First-principles data

W₂Ta₃ [I4/mmm, tetragonal] was studied in r²SCAN, where its K_0 equals 242 GPa. Experimentally, Ta0.6W0.4 (alloy, Im-3m) has a bulk modulus of 237.9 GPa (298 K, ultrasonic pulse superposition).